Calculated properties

Within DFT-PBEsol, CsRbZrI6 [F-43m] is found to have a cell volume per atom of 42.1 A^3/atom.
TiWSe2Te2 [P3m1] was studied in optB88-vdW, where its cell volume per atom equals 25.0 A^3/atom.
Within rVV10, ZrNbS2Te2 [P-6m2] is found to have a cell volume per atom of 24.3 A^3/atom.
Within PET-OMAD-S (machine-learned potential), MoW2Si6 [C222] is found to have a cell volume per atom of 13.3 A^3/atom.
Ru3ZrC [Pm-3m] was studied in optB86b-vdW, where its cell volume per atom equals 13.5 A^3/atom.
V3Ti4N7 [C2/m] (uniaxial strain ε = +2% along [100]) was studied in DFT-r2SCAN, where its cell volume per atom equals 9.3 A^3/atom.
Within PBE+D3(BJ), MoWZr2S8 [P3m1] is found to have a cell volume per atom of 19.3 A^3/atom.
Within PW91, ordered Sc0.5Al0.5N [P-4m2] is found to have a cell volume per atom of 12.6 A^3/atom.
Ga2SrSe4 [Cccm] was studied in vdW-DF-cx, where its cell volume per atom equals 27.0 A^3/atom.
Within rigid-ion Morse (force field), TiZrSr2O6 [Fm-3m] is found to have a cell volume per atom of 13.1 A^3/atom.
Within MACE-MPA-0 (machine-learned potential), InKS2 [R-3m] (-0.75% biaxial strain parallel to (0001)) is found to have a cell volume per atom of 24.3 A^3/atom. Measurements on unstrained InKS2 (C2/c) find a volume of 27.91 Å³/atom (diffraction).
ordered Hf0.75Zr0.25N [Imm2] (uniaxial strain ε = -2% along [010]) was studied in DFT-PBE, where its cell volume per atom equals 11.6 A^3/atom.
Within PET-OMAD-S (machine-learned potential), orthorhombic ZnGeN2 (-3% biaxial strain parallel to (001)) is found to have a cell volume per atom of 10.8 A^3/atom. In the lab, unstrained ZnGeN2 (Pna21) shows a volume of 11.40 Å³/atom (diffraction).
Within DFT-PBEsol, α-cristobalite SiO2 [P41212] (-1% uniaxial strain along [001]) is found to have a cell volume per atom of 14.7 A^3/atom. In experiments on unstrained SiO2 (P41212), the volume is 14.27 Å³/atom (296 K, diffraction).
ScAl3N4 [P-43m] was studied in MS2, where its cell volume per atom equals 11.4 A^3/atom.
Within PET-OMat-S (machine-learned potential), NaCs3BrICl2 [P4/mmm] is found to have a cell volume per atom of 46.7 A^3/atom.